We ran PET-OMat-S (machine-learned potential) on Ti3Si3N8 (P-6) and found that its bulk modulus B is 180 GPa.
When Co4Mn2GeSb (R-3m) is calculated with PET-OMat-S (machine-learned potential), the volume is 13 A^3/atom.
Experimentally, unstrained HfN (Fm-3m) has a band gap of 0 eV (a metal, no gap). We ran LDA on rock-salt HfN (Fm-3m) (-2% uniaxial strain along [001]) and found that its computed band gap E_g is 0.0 eV.
When half-Heusler PdScSb (+2.25% biaxial strain in the (110) plane, other dimensions held) is calculated with SevenNet-l3i5+D3(BJ) (machine-learned potential), the frequency of the lowest Γ-point optical mode (negative values denote imaginary frequencies) is 153.3 cm^-1.